First-principles data

Compound & Symmetry & System & Functional & Remark & Calculated energy gap [eV] & measured \\
\hline
Al2 Os1 Ti1 & F4̄3m, No. 216 & - & CAM-B3LYP & - & 3.09 & - \\
Al1 As4 In4 P1 & Imm2, No. 44 & - & GW (G0W0@PBE) & - & 0.80 & - \\
In1 N2 S1 Sc4 & P6̄m2, No. 187 & - & HSE06 & - & 0.00 & - \\
Al2 Ga2 In1 N5 & Imm2, No. 44 & - & HSE06 & - & 3.03 & - \\
Na2Te5 & C2/m & - & r²SCAN & - & 0.16 & - \\
Ga2 Mg1 P4 Si1 & I4̄2m, No. 121 & - & HSE06 & - & 2.22 & - \\
tetragonal BaPbO₃ & I4/mcm, No. 140 & +2% biaxial strain in the (100) plane & r2SCAN+rVV10 & - & 0.23 & - \\
Cr3 Ti1 & Immm, No. 71 & - & HSE06 & - & 0.00 & - \\
H1 I2 Nd1 & P6₃/mmc, No. 194 & +0.75% shear strain between [11-20] and [0001] & r2SCANh & doubtful: the run may have ended in a false, metastable or unconverged electronic or spin state & 2.09 & - \\
Ba2 O6 Sn1 Zr1 & I4/m, No. 87 & - & HSE06 & - & 5.94 & BaZr0.5Sn0.5O3 (alloy, Pm-3m): band gap = 4.2 eV (UV-vis diffuse reflectance at room temperature) \\
Ir4Sb4TeSe3 & R3 & - & HSE06 & - & 1.67 & - \\
Ru1 Ta1 Ti2 & P4/mmm, No. 123 & - & HSE06 & - & 0.00 & - \\
Na1 O2 Rb1 Zn1 & C2/c, No. 15 & on the lattice of KNaZnO2 & DD-r2SCANH & - & 5.20 & - \\
Cs1 F6 Os1 & R3̄, No. 148 & +3% uniaxial strain along [1-100], other dimensions held & vdW-DF-cx & - & 1.23 & - \\
HfSe3 & P21/m & +2.25% shear strain between [100] and [010] & rVV10 & doubtful: the gap is so narrow that the bands may be crossed or inverted & 0.04 & unstrained HfSe3 (ZrSe3 type, P21/m): optical gap = 1.02 eV (diffuse reflectance spectroscopy) \\
S1 Sb4 Se4 Te1 & P2/m, No. 10 & - & HSE06+D3(BJ) & - & 0.17 & - \\
Cd1 Hg2 Te5 Zn2 & R3m, No. 160 & - & LDA & - & 0.00 & - \\
Cd2 Mg1 S2 Se1 & I4̄m2, No. 119 & +0.8% biaxial strain in the (001) plane & r2SCAN0 & - & 3.35 & - \\
Mg1 S2 & Pa3̄, No. 205 & -2% biaxial strain in the (001) plane & evGW@r2SCAN & - & 4.64 & - \\
AgP2 & P21/c & -1% biaxial strain in the (100) plane & DSH & - & 1.12 & - \\
Ag3 Au3 F2 H4 & Cm, No. 8 & - & HSE06 & - & 1.09 & - \\
rutile-type ZrO₂ & P4₂/mnm, No. 136 & +2% biaxial strain in the (001) plane & LDA & - & 3.42 & ZrO2 (phase not stated): band gap = 5.8 eV (gate oxide) \\
Cl1 La1 Se1 & Pnma, No. 62 & - & GW (G0W0@HSE06) & - & 2.60 & - \\
Ge1 O8 Si3 & C2/m, No. 12 & - & revTPSS & - & 4.23 & - \\